DFT results

DFT (r2SCAN) predicts that Be12Pt [I4/mmm] has an average DOS within approximately ±0.4 eV of the Fermi level of 0.139 states/eV per atom.
DFT-PBE predicts that iron metagermanate (FeGeO3) [C2/c, No. 15] (+1.5% biaxial strain in the (001) plane) has a d_max from Fe to its first coordination shell of 2.264 Å and an out-of-plane strain ε⊥ for the (001) orientation of -0.651 %.
DFT (r2SCAN) gives CdMnO2 (cadmium manganese oxide) [R-3m, No. 166] (at 5 GPa) a net magnetization of 1.2 μ_B/atom.
r2SCAN+rVV10 predicts that Bi7AsSe4 [P3m1] (+4.5% shear strain between [1-100] and [0001]) has an average DOS within approximately ±0.4 eV of the Fermi level of 0.363 states/eV per atom.
HSE06@PBE predicts that Rb4ZrSe4 (rubidium zirconium selenide) [P-43m, No. 215] has a theoretical Eg^dir of 3.637 eV.
PET-OMAD-S (machine-learned potential) predicts that Sn2GeSi [R3m, No. 160] (at 1 GPa) (remark: without LO-TO splitting) has a top zone-centre optical mode of 362 cm-1.
DFT-PBE predicts that intermetallic IrIn [Pm-3m, No. 221] (+2% biaxial strain in the (001) plane) has a volume of 17 Å^3/atom.
DFT-PBE gives rock-salt InN [Fm-3m] a compression modulus of 159 GPa. In experiments on InN (Fm-3m), the bulk modulus is 170 GPa.
DFT-PBE predicts that CsSnI2Br [P4/mmm, No. 123] (+1.6% biaxial strain in the (001) plane) has a theoretical electronic band gap of 0.6 eV. Experimentally, unstrained CsSnI2Br (phase not stated) has an optical gap of 1.37 eV (Tauc plot).
DFT (LDA) gives BaCaF2Cl2 [P4mm, No. 99] (-0.8% uniaxial strain along [001]) a theoretical electronic band gap of 4.8 eV.
DFT-PBEsol predicts that Pb2ZrRuO6 (lead zirconium ruthenium oxide) [P4/mmm, No. 123] (remark: doubtful) has a largest atomic spin magnetic moment of 0.970 μ_B.
PET-OMat-S (machine-learned potential) predicts that intermetallic PtCo5Al2 [R-3m, No. 166] has a compression modulus of 186 GPa.
DFT-PBE gives LiPdO6Cl [P312, No. 149] a lowest Γ-point phonon frequency excluding acoustic modes (imaginary reported as negative) of 108.5 cm-1.
DFT (LDA) predicts that stishovite (SiO2) [P42/mnm] has a theoretical Eg^dir of 5.672 eV. Experimentally, it has an optical gap of 8.75 eV (single crystal, 290 K, optical absorption threshold).
r2SCANh gives Sc2InGaO6 (scandium indium gallium oxide) [P-3m1, No. 164] a theoretical Eg^dir of 3.333 eV.
hybrid DFT (HSE06) predicts that vacancy-ordered double perovskite rubidium hexachlorostannate (+3% uniaxial strain along [110]) has a theoretical electronic band gap of 3.8 eV. Experiment gives unstrained Rb2SnCl6 (Fm-3m) an optical gap of 4.42 eV (powder, diffuse reflectance).